Computed values

| crystal | symmetry | system | measured | method | remark | result |
|---|---|---|---|---|---|---|
| zinc blende aluminum phosphide | - | - | formation enthalpy -160 kJ/mol, or -0.85 eV/atom | DFT (r2SCAN) | - | formation energy -0.75 eV per atom |
| Cr2 P3 W1(11-20) surface | P-6m2 | film thickness 9.3 Å | - | MACE-MPA-0 (machine-learned potential) | - | surface energy 2.14 J/m² |
| GeC7 | P-43m | Si substituting for Ge, 1 in 8 | - | r2SCAN+rVV10 | doubtful: it includes the strain energy of another functional's geometry | substitution energy -2.56 eV |
| Al1 N3 Sc1 Y1 | P3m1 | neutral vacant Sc site, 24-atom simulation cell | - | DFT (PBE) | doubtful: the moment doesn't fit the electron count, so bands are partly filled on this k-mesh | net spin moment of the cell 0.866 μB; largest spin moment on one atom 0.124 μB |
| Ge1 Pd1 Ti1 | P31m | neutral vacant Ti site, 27-atom simulation cell | - | DFT (PBEsol) | - | mean outward shift of the defect site's first shell of neighbours 0.005 Å; largest shift of a host atom 0.561 Å |
| Ni3 Pt1 Si4 | Pm | - | - | PET-OMat-S (machine-learned potential) | - | volume 13.0 Å³ per atom |
| epsilon-Ag3Sn | Pmmn | Zn dopant on an Ag site (site 1 of 2), 1 in every 24 substituted | - | DFT (PBEsol) | - | lattice constant a 4.740 Å; lattice constant b 5.955 Å; lattice constant c 5.138 Å; mean distance from the doped site to its 12 nearest neighbours 2.938 Å; change in volume per atom -0.142 % |
| Bi1 In2 | P63/mmc | neutral Bi-on-In antisite defect (14-fold site), 36-site supercell, μ_In at the In-rich limit | - | PET-MAD-S 1.6 (machine-learned potential) | - | formation energy 0.26 eV |
| Janus SnSSe | - | 2D sheet, 3L | SnSSe (alloy, P-3m1): band gap 1.59 eV (nanostructure, diffuse reflectance) | HSE06@PBE | - | calculated band gap 1.27 eV |
| tetragonal silver thiogallate(110) surface | - | film thickness 6.1 Å | bulk AgGaS2 (chalcopyrite, I-42d): band gap 2.64 eV | PBE0@PBE | - | calculated smallest direct gap 3.744 eV |
| Na2CO3 | C2/m | - | - | RPBE+D3 | - | calculated band gap 4.17 eV |
| MgPb4SnS6 | P2/m | - | - | DFT (PBE) | - | lattice constant a 7.184 Å; lattice constant b 4.137 Å; lattice constant c 10.19 Å; density 6.385 g/cm³; mean distance to the nearest neighbour 2.844 Å; β of the conventional cell 90.21 ° |
| Ag2 Li2 Sc1 | C2/m | - | - | PET-OMAD-S (machine-learned potential) | - | shear modulus (Hill average) 21.04 GPa; Young's modulus (Hill average) 55.85 GPa |
| Ga1 In1 O3(0001) surface | R-3 | film thickness 18.8 Å | - | DFT (PBEsol) | - | ionization energy 6.23 eV |
| Zr2GeSiO8 | I-4 | - | - | DFT (PBE) | - | calculated band gap 3.99 eV |
| C2 Ta1 V1 | P4/mmm | neutral vacant vanadium site, 32-atom host supercell, chemical potentials taken from the elemental phases | - | PET-MAD-S 1.6 (machine-learned potential) | - | formation energy 3.80 eV |